DFT results

When WNb (space group Fd-3m) is calculated with DFT-PBEsol, the average volume per atom is 16 Å3/atom.

We ran vdW-DF3-opt1 on Ta3NbMo2 (space group P4/mmm) and found that its average volume per atom is 17 Å3/atom.

We ran PET-OMat-S (machine-learned potential) on CrNb5 (space group Cmmm) and found that its average volume per atom is 17 Å3/atom.

We ran DFT-PBEsol on L21 AlRu2Nb (ε_biax = +1.5% in the (001) plane) and found that its average volume per atom is 15 Å3/atom. Measurements on unstrained AlRu2Nb (Fm-3m) find a volume of 14.43 Å³/atom (diffraction).

We ran PET-OMat-S (machine-learned potential) on Ta2VCo2Ni (space group C2/m) and found that its average volume per atom is 13 Å3/atom.

When AgZnGe (space group F-43m) is calculated with vdW-DF3-opt1, the average volume per atom is 19 Å3/atom.

We ran GAM on InZn2Y3 (space group P4/mmm) and found that its average volume per atom is 25 Å3/atom.

When HgSrKSb (space group F-43m) is calculated with r2SCAN+D3(BJ), the average volume per atom is 32 Å3/atom.

When GaBiO3 (space group Cm) (ε_biax = -1% in the (001) plane) is calculated with DFT-PBEsol, the average volume per atom is 13 Å3/atom.

When YTeBr (space group Pmmn) is calculated with r2SCAN+rVV10, the average volume per atom is 35 Å3/atom.

We ran DFT-PBEsol on ZnNiNa2O4 (space group P2/m) (uniaxial [100] strain of +2.4%) and found that its average volume per atom is 10 Å3/atom.

We ran EAM (force field) on Al2PdPt (space group Fm-3m) and found that its average volume per atom is 15 Å3/atom.

When Cu2In2STe3 (space group C2) is calculated with DFT-PBEsol, the average volume per atom is 27 Å3/atom.

We ran DFT-PBEsol on TaTi2W3 (space group Amm2) and found that its average volume per atom is 16 Å3/atom.

We ran SG4 on RuV5 (space group Cmmm) (ε_biax = -0.75% in the (100) plane) and found that its average volume per atom is 13 Å3/atom.

When cubic antiperovskite Sr3GeO (space group Pm-3m) is calculated with DFT-PBEsol, the average volume per atom is 25 Å3/atom. When Sr3GeO (Pnma) is measured, the volume is 25.73 Å³/atom (diffraction).

We ran rVV10 on SnF3 (space group C2/m) and found that its average volume per atom is 13 Å3/atom.

We ran DFT (LDA) on Nb3Ta3As3Sb2P (space group C2) and found that its average volume per atom is 18 Å3/atom.

We ran TM on Ni2LaSi2 (space group I4/mmm) and found that its average volume per atom is 16 Å3/atom.

When GaAlMg3O6 (space group R3m) is calculated with DFT-PBEsol, the average volume per atom is 11 Å3/atom.

We ran DFT-PBEsol on Tl3AgP2Se2 (space group P-4m2) and found that its average volume per atom is 28 Å3/atom.

When HfNiN2 (space group I4_1/amd) is calculated with DFT-PBEsol (remark: not the ground state; doubtful), the average volume per atom is 10 Å3/atom.

When ordered Al0.5Ga0.5SiO3 (space group P31m) is calculated with DFT (r2SCAN), the average volume per atom is 11 Å3/atom.

When NaHClBr (space group Cm) (ε_biax = -0.75% in the (100) plane) is calculated with DFT-PBEsol, the average volume per atom is 25 Å3/atom.

When CuZr2P (space group Amm2) is calculated with hybrid DFT (HSE06), the average volume per atom is 17 Å3/atom.

When Ti5TaC3N3 (space group P4mm) is calculated with r2SCAN+SOC, the average volume per atom is 10 Å3/atom.

When Ag2MgBa (space group R-3m) is calculated with SOGGA, the average volume per atom is 27 Å3/atom.

When CdCs2Cl2Br2 (space group I4/mmm) is calculated with r2SCAN+D3(BJ)-ATM, the average volume per atom is 35 Å3/atom.

We ran DFT-PBEsol on BiSr2SbO6 (space group R-3) (under an applied pressure of 8 GPa) and found that its average volume per atom is 14 Å3/atom.

When Tl2Al2OSe3 (space group P3m1) is calculated with MACE-MPA-0 (machine-learned potential), the average volume per atom is 21 Å3/atom.

When roaldite (Fe4N) is calculated with DFT-PBEsol, the average volume per atom is 10 Å3/atom. Experimentally, Fe4N (P-43m) has a volume of 10.89 Å³/atom (diffraction).

We ran DFT (r2SCAN) on Na3InI2Cl4 (space group P-1) and found that its average volume per atom is 30 Å3/atom.